First-principles data

ordered Ge0.25Si0.75 (No. 148), ε_biax = +1% in the (0001) plane, all other strains zero / vdW-DF-C09 / theoretical band gap 0.00 eV
Li2AlO2F (No. 164) / DSH / theoretical direct gap E_g,dir 11.00 eV
ordered Cd0.5Zn0.5S (No. 115), ε = +1.6% along [001], all other strain components zero / r²SCAN / theoretical band gap 1.85 eV
ordered Cd0.8Mg0.2Se0.4Te0.6 (No. 44) / GGA-PBEsol / bulk modulus K 44 GPa
Cu3N (No. 221) / LDA / theoretical direct gap E_g,dir 0.726 eV; vs experiment: Cu3N (cubic anti-ReO3, Pm-3m): smallest direct gap 1.68 eV (film, 300 K, FTIR transmission and reflection)
MgPd5 (No. 65), -1.2% isotropic strain within the (001) plane / PET-MAD-S 1.6 (machine-learned potential) / E_strained − E_unstrained 1.631 meV atom⁻¹ / mean in-plane stress (negative in compression) -1.482 GPa
PtCu (Pmma) / SevenNet-l3i5 (machine-learned potential) / E_form -0.12 eV per atom
V5WN6 (No. 189) / SCAN+rVV10 (remark: doubtful: it includes the strain energy of another functional's geometry) / E_form -1.30 eV per atom
BeCu2SnTe4 (No. 82), -2.4% strain applied along the [100] axis / GGA-PBEsol / E_strained − E_unstrained 2.153 meV atom⁻¹ / uniaxial tensile stress (negative in compression) -1.062 GPa
Ca3PtO4 (No. 139) / GGA-PBEsol / Hill shear modulus 36.04 GPa / polycrystalline Young's modulus (Hill) 98.17 GPa / elastic constant C11 323.1 GPa / elastic constant C12 154.9 GPa / elastic constant C13 13.51 GPa
Ca8SnGeP2 (I4/mmm), at 3 GPa / LDA (remark: without LO-TO splitting) / highest phonon wavenumber at q = 0 (without LO–TO splitting) 253 cm-1
K2HgSe (No. 225) / r²SCAN / E_form -0.93 eV per atom
Ni6In2N (No. 225) / GGA-PBEsol / density of states within about 0.2 eV of the Fermi energy 0.661 states/eV per atom / Hill shear modulus 58.67 GPa / polycrystalline Young's modulus (Hill) 158.8 GPa / elastic constant C11 232.1 GPa / elastic constant C12 154.5 GPa / elastic constant C44 77.43 GPa
HfTi2GeC4 (No. 156) / LDA (remark: doubtful: it includes the strain energy of another functional's geometry) / E_form 0.01 eV per atom
SnHg2ZnS4 (No. 121) / r²SCAN / atomic volume 25.7 Å^3/atom
Cs2LiAlCl6 (No. 225), at 0.5 GPa / evGW0@r²SCAN / theoretical direct gap E_g,dir 7.201 eV